Computed values

We ran HSE06 on rhombohedral Mg3HgZnS5 (No. 160) and found that its calculated lowest direct band-gap energy E_dir is 2.241 eV.

We ran LDA on tetragonal Mg2Zn2SSe3 (No. 113) and found that its calculated lowest direct band-gap energy E_dir is 1.944 eV.

We ran optB88-vdW on PtSSe (P3m1) (-0.5% uniaxial strain along [11-20]) (remark: doubtful: the gap is so narrow that the bands may be crossed or inverted) and found that its calculated lowest direct band-gap energy E_dir is 0.554 eV.

We ran HISS on C4H8N2S2 (C2/c) (at 4 GPa) and found that its calculated lowest direct band-gap energy E_dir is 5.664 eV.

When trigonal MgCd2O3 (No. 156) is calculated with GW (G0W0 from HSE06), the calculated lowest direct band-gap energy E_dir is 1.363 eV.

When Li2CdSiS2Se2 (Cc) is calculated with r2SCAN, the calculated lowest direct band-gap energy E_dir is 2.481 eV.

When GaAl4N5 (I-4) (+2% uniaxial strain along [110]) is calculated with DD-r2SCANH, the calculated lowest direct band-gap energy E_dir is 5.606 eV.

When monoclinic Sb8SeS5Te6 (No. 6) is calculated with TASK, the calculated lowest direct band-gap energy E_dir is 0.518 eV.

We ran TPSS on rhombohedral In3Al2P3As2 (No. 160) (-1.2% biaxial strain in the (0001) plane) and found that its calculated lowest direct band-gap energy E_dir is 0.828 eV.

We ran PBEsol on triclinic PbTa2O2F8 (No. 2) and found that its calculated lowest direct band-gap energy E_dir is 4.496 eV.

We ran HSE06 on rock-salt YN (-1.5% biaxial strain in the (111) plane) and found that its calculated lowest direct band-gap energy E_dir is 1.424 eV, its energy difference ΔE with respect to the unstrained lattice is 8.359 meV atom⁻¹ and its half-trace of the in-plane stress tensor (compression negative) is -6.280 GPa. As measured, unstrained YN (Fm-3m) has a smallest direct gap of 1.45 eV (powder, optical absorption edge).

When triclinic C6H10Cl4N4Ni (No. 2) (on the lattice of C6H10Cl4N4Pt) is calculated with r2SCAN+D3(BJ), the calculated lowest direct band-gap energy E_dir is 1.315 eV.

When tetragonal Ge7Si (No. 115) is calculated with r2SCAN, the calculated lowest direct band-gap energy E_dir is 0.731 eV.

When LaBiAl2O6 (P-3m1) is calculated with HSE06, the calculated lowest direct band-gap energy E_dir is 3.833 eV and the median optical transition energy E_med is 9.157 eV.

We ran HISS on trigonal AgIrS2 (No. 164) and found that its calculated lowest direct band-gap energy E_dir is 2.280 eV, its harmonic mean of the directional hole effective masses is 0.449 m₀, its elastic stiffness c11 is 203.0 GPa, its elastic stiffness c12 is 80.45 GPa, its elastic stiffness c13 is 76.88 GPa and its elastic stiffness c33 is 121.5 GPa.

We ran HSE06 on tetragonal Al2GeSe (No. 122) (-1.6% biaxial strain in the (001) plane) and found that its calculated lowest direct band-gap energy E_dir is 2.048 eV, its harmonic mean of the directional hole effective masses is 0.457 m₀, its energy difference ΔE with respect to the unstrained lattice is 4.107 meV atom⁻¹ and its half-trace of the in-plane stress tensor (compression negative) is -1.684 GPa.